| crystal | space group | case | functional | remark | result | expt. |
|---|---|---|---|---|---|---|
| Co5CuGe3 | No. 193 | - | DFT-PBEsol | - | density 9.345 g/cm³; mean distance to the nearest neighbour 2.348 Å; lattice constant a 6.912 Å; lattice constant c 4.949 Å; mean distance from the Cu site to its 14 nearest neighbours 2.603 Å | - |
| RuNb2 | No. 139 | - | PET-OMAD-S (machine-learned potential) | without LO-TO splitting | highest zone-center phonon frequency 242 cm-1 | - |
| UCoAl4 | P-62m | +1% uniaxial strain along [0001] | DFT-r2SCAN | doubtful | volume 16.5 Å³/atom | unstrained UCoAl4 (P-62m): volume 16.61 Å³/atom (293 K, diffraction) |
| InAuZr | No. 215 | - | DFT-r2SCAN | - | density 9.454 g/cm³; mean distance to the nearest neighbour 2.809 Å; lattice constant a 6.567 Å | - |
| Hg2PbTe3 | No. 164 | - | optB88-vdW | - | density of states within about 0.2 eV of the Fermi level 0.383 states/eV per atom | - |
| β-MoB | Cmcm | +1.6% uniaxial strain along [010], other dimensions held | DFT-HSE06 | - | calculated band gap 0.00 eV | unstrained MoB (β, Cmcm): band gap 0 eV (metallic, no gap) |
| TlBa2SbO6 | No. 148 | - | DFT-r2SCAN | without LO-TO splitting | highest zone-center phonon frequency 703 cm-1 | - |
| Ni4Mo | No. 166 | with the lattice vectors of MoPd4 | DFT-PBEsol | - | calculated band gap 0.00 eV | unstrained Ni4Mo (I4/m): band gap 0 eV (metallic, no gap) |
| FePS4 | No. 12 | - | rev-vdW-DF2 | - | density of states within about 0.2 eV of the Fermi level 0.343 states/eV per atom; spin polarisation near the Fermi level -87.24 %; largest spin moment on one atom 0.968 μB | - |
| Sn2CoMgO6 | No. 146 | - | SevenNet-l3i5 (machine-learned potential) | - | volume 11.7 Å³/atom | - |
| C7H5N3S6 | No. 2 | - | DFT-r2SCAN | - | hole mass (harmonic mean over directions) 1.583 m_e | - |
| Cu2CoSc3 | No. 123 | - | DFT-PBEsol | - | density of states within about 0.2 eV of the Fermi level 0.726 states/eV per atom; largest spin moment on one atom 0.550 μB; magnetocrystalline anisotropy (positive for an easy axis) 0.004 meV/atom; magnetocrystalline anisotropy per volume (positive for an easy axis) 0.035 MJ/m³; orbital moment of the most magnetic element 0.033 μB | - |